At the r²SCAN level, U5B2C5 (space group Cmmm, #65) shows a cell volume per atom of 14.0 A^3/atom. At the a learned potential, at 300 K with vibrations, on a structure that the potential relaxed and DFT didn't level, rubidium manganese fluoride (Rb5Mn6F17) (space group Immm, #71) shows a V(300 K) from an ML potential including phonons of 16.08 A^3/atom. At the HSE06 level, NaSmO2 (space group Cccm) shows a density of 5.78 g/cm3 and an energy relative to the most stable decomposition products of 25 meV per atom. According to the learned potential PET-OMATPES, at its own relaxed structure and not DFT's, silver metavanadate (AgVO3) (space group Fdd2, #43) has a MLIP-relaxed volume of 13.97 A^3/atom, a ML-potential energy of formation for structures optimised with the same potential of -1.728 eV/atom and a MLIP energy above competing phases (MLIP-relaxed structures) of 72 meV per atom. When AgVO3 (C2/c) is measured, the volume is 14.08 Å³/atom (diffraction). According to HSE06+D3, Mg(SO3F)2·H2O (space group P2/c, #13) has an E_form of -1.74 eV/atom. According to r²SCAN, strontium pyrovanadate (Sr2V2O7) (space group C2/m, #12) has a theoretical smallest direct gap of 3.88 eV. In experiments on Sr2V2O7 (P-1), the band gap is 2.97 eV (powder, UV-visible absorption edge). At the PBE+U level, iron niobium bromide (FeNbBr6) (space group P-31m, #162) (remark: the magnetic order is undecided) shows a magnetization M of 0.38 Bohr magnetons per atom. At the r²SCAN+rVV10 level, nickel gallium carbide (Ni6Ga2C) (space group Fm-3m, #225) shows a theoretical electronic band gap of 0.00 eV.